Computed values

RhZn2Ga (P21/m), +0.5% biaxial strain in the (001) plane
functional: r²SCAN
volume: 14.1 Å³ per atom

CaFeSi2 (Cmcm)
functional: GGA-PBEsol
volume: 16.6 Å³ per atom

Ga4B3P7 (R3)
functional: HSE
computed smallest direct gap: 2.838 eV

Ti4ZrSe10 (P-3m1), +0.75% shear strain between [1-100] and [11-20]
functional: HSE06+D3(BJ)
remark: doubtful
computed smallest direct gap: 0.688 eV

TaPt6Sn (P4/mmm)
functional: GGA-PBEsol
bulk modulus: 246 GPa

Ti3Fe2Pd (P4/mmm)
functional: r²SCAN
computed band gap: 0.00 eV

WSi2 (Pnma)
functional: r²SCAN
density of states within about 0.4 eV of the Fermi level: 0.093 states/eV per atom

SbNiF6 (R-3), at 6 GPa
functional: HSE
largest spin moment on one atom: 1.737 μB

HfTi2CrC4 (C2/m)
functional: WC
magnetic moment: 0.18 μB per atom

Si5S6 (C2/m), +0.8% uniaxial strain along [100]
functional: PET-OMAD-S (machine-learned potential)
energy relative to the unstrained cell: 0.258 meV/atom
uniaxial stress, positive in tension: 0.627 GPa

SmCoSi (P4/nmm)
functional: PET-OMat-S (machine-learned potential)
formation energy: -0.70 eV per atom

Zr3Ir2RhIn3 (P-62m)
functional: GGA-PBEsol
elastic constant C33: 161.3 GPa
elastic constant C44: 85.97 GPa
Poisson's ratio (Hill average): 0.346
longitudinal speed of sound in a polycrystal: 4.554 km/s
transverse speed of sound in a polycrystal: 2.209 km/s
elastic Debye temperature: 280.1 K

C30H15IN9 (P1), at 3 GPa
functional: rVV10
lattice constant a: 6.528 Å
lattice constant b: 7.097 Å
lattice constant c: 13.47 Å
density: 1.858 g/cm³
mean distance to the nearest neighbour: 1.186 Å
shortest distance from I to its first shell of neighbours: 2.095 Å
lab value: C30H15IN9 (P1): a = 7.074, b = 7.817, c = 13.842 Å (single crystal, 293 K, single-crystal X-ray diffraction, on the paper's own axes)

Sn5C3Si2 (Imm2)
functional: PET-MAD-S 1.6 (machine-learned potential)
formation energy: 0.95 eV per atom

ScAl2Ga2N5 (I-4m2)
functional: LAK
computed band gap: 3.25 eV

Au5Si (C2/m)
functional: OFR2
remark: doubtful: it includes the strain energy of another functional's geometry
formation energy: 0.05 eV per atom